DFT results

Zn₂In₂GaGe (P1)
functional: HISS+SOC
theoretical bandgap: 0.0 eV

stannite-type Cu₂CdGeTe₄, +2% uniaxial strain along [001]
functional: B1WC
theoretical bandgap: 0.6 eV

NaHgSe (C2/m), +2% uniaxial strain along [001]
functional: WC
theoretical bandgap: 1.2 eV

SbNS₂Cl₆ (Immm)
functional: r²SCAN+D4
theoretical bandgap: 2.1 eV

PbMgSSe (P2/m)
functional: r2SCAN
theoretical bandgap: 0.0 eV

Cr₁₁Si₅ (Pm-3m)
functional: PBEsol
remark: doubtful
theoretical bandgap: 0.0 eV

PbSiP₂ (P3m1), -4.5% biaxial strain in the (0001) plane
functional: LDA
theoretical bandgap: 0.0 eV

SnBi2Se2Te2 (I-4m2)
functional: HSEsol
theoretical bandgap: 0.0 eV

Pd₄NiCuSn₂ (Pmmm), +3% shear strain between [010] and [001]
functional: MS-PBEl
theoretical bandgap: 0.0 eV

Cd₂Hg₃S₂Te₃ (Imm2)
functional: PBEsol
theoretical bandgap: 0.0 eV

IrIn2 (Fddd), +3% biaxial strain in the (001) plane, other dimensions held
functional: HSE06
theoretical bandgap: 0.0 eV

Hg₂Zn₅S₇ (I-4m2)
functional: r2SCAN
theoretical bandgap: 1.1 eV

Ni₂Se₃ (R-3), -1% biaxial strain in the (0001) plane
functional: LAK
theoretical bandgap: 0.0 eV

RhSn₂ (Cmce), -1% biaxial strain in the (010) plane
functional: HSE12
theoretical bandgap: 0.0 eV
expt.: unstrained RhSn2 (C16, I4/mcm): band gap 0 eV (a metal, no gap)

RhTeCl (C2/m)
functional: HSE06+D3
theoretical bandgap: 1.8 eV
expt.: band gap 0.7 eV (295 K, transmission EELS excitation onset)

In₃Al₂As₂Sb₃ (R3m), -3% biaxial strain in the (0001) plane, other dimensions held
functional: r²SCANh
theoretical bandgap: 0.4 eV

C₇F₅N (Pc)
functional: r²SCAN+D3(BJ)
theoretical bandgap: 3.9 eV

SrMg₆Al₂ (P4/mmm)
functional: LDA
theoretical bandgap: 0.0 eV

AuAlTe₂ (I-42d)
functional: MN12-SX
theoretical bandgap: 1.2 eV

La₂Sn₂O₇ (Fd-3m), -1.5% uniaxial strain along [110]
functional: GW (G0W0 from r²SCAN)
theoretical bandgap: 4.7 eV
expt.: unstrained La2Sn2O7 (cubic, Fd-3m): optical gap 3.93 eV (hydrothermal powder, 13 nm crystallites, from absorption edge, UV-vis diffuse reflectance)

WNb₂Pt (Amm2), on the lattice of WMo2Pt
functional: HSE03
theoretical bandgap: 0.0 eV

Ti₂IrPtNi₂Ga₂ (P-4m2), on the lattice of Ti2IrPtNi2Al2
functional: SOGGA
theoretical bandgap: 0.0 eV

PdCu₄Ag (F-43m), on the lattice of PdCu4In
functional: r2SCAN
theoretical bandgap: 0.0 eV

ZnMoO₄ (I4₁/a)
functional: r2SCAN
theoretical bandgap: 2.0 eV
expt.: ZnMoO4 (wolframite, P2/c): band gap 3.22 eV